Computed values

| formula | space group | system | method | remark | result | expt. |
|---|---|---|---|---|---|---|
| B2 ZrCu | - | under biaxial strain of +1.5% in the (001) plane | DFT-LDA | - | density of states within about 0.2 eV of the Fermi level 1.278 states/eV per atom; mean Fermi velocity 3.217 10⁵ m/s; energy relative to the unstrained cell 0.865 meV/atom; mean in-plane stress, positive in tension 0.895 GPa | - |
| K3B2Ta2NbO12 | Amm2 | - | rSCAN | - | calculated smallest direct gap 2.786 eV | - |
| TiSe2 (titanium diselenide) | - | freestanding sheet | PET-MAD-S 1.6 (machine-learned potential) | - | lowest optical phonon at the zone centre (negative if imaginary) 49.01 cm⁻¹ | - |
| C1 Hf1 Si1 W1 | R3m | - | DFT (PBEsol) | - | mean Fermi velocity 3.899 10⁵ m/s | - |
| BaHgF4 | R-3m | at 8 GPa | DFT (PBE) | - | calculated smallest direct gap 2.790 eV | - |
| Ge5 Si1 | I-4m2 | - | HSE06 hybrid DFT | - | calculated band gap 1.0 eV | - |
| defect chalcopyrite CdGa2Se4 | I-4 | -3% biaxial strain in the (001) plane, other dimensions held | r2SCAN meta-GGA | - | calculated band gap 2.0 eV | unstrained CdGa2Se4 (I-4): band gap = 2.47 eV (powder, 295 K, diffuse reflectance) |
| Nb2AlC MAX phase | P63/mmc | -2% biaxial strain in the (11-20) plane | DFT (PBE) | - | density of states within about 0.2 eV of the Fermi level 0.380 states/eV per atom | - |
| Cu2 Mg1 Te2 | P-4m2 | - | DFT (PBE) | - | formation energy -0.3 eV/atom | - |
| Ge3 Pb1 | P3m1 | - | DFT-LDA | - | bulk modulus 57 GPa | - |
| PtAu3 | Pm-3m | on the lattice of Ru3Pt | PET-OMAD-S (machine-learned potential) | - | longitudinal speed of sound in a polycrystal 5.058 km/s; transverse speed of sound in a polycrystal 1.970 km/s; elastic Debye temperature 277.9 K | - |
| Br6 Cs1 Rb1 Sn2 | P4/mmm | (100) biaxial strain, ε∥ = +3%, ε⊥ = 0 | HSE06@PBE | - | calculated band gap 1.2 eV | - |
| W2Se3S | - | sheet | DFT (PBE) | - | mean in-plane Young's modulus of the sheet 122.6 N/m | - |
| Au2 Cu1 In1 Sn4 | P2/m | +2.25% [100] uniaxial strain | WC | - | density of states within about 0.2 eV of the Fermi level 0.433 states/eV per atom | - |
| Mg1 O6 Zn5 | R3 | under biaxial strain of -2% in the (0001) plane | MACE-MPA-0 (machine-learned potential) | - | energy relative to the unstrained cell 6.803 meV/atom; mean in-plane stress, positive in tension -4.490 GPa | - |
| W3MoSe8 | Pmm2 | at 3 GPa | GFN1-xTB (tight binding) | doubtful | electron effective mass 0.55 m_e | - |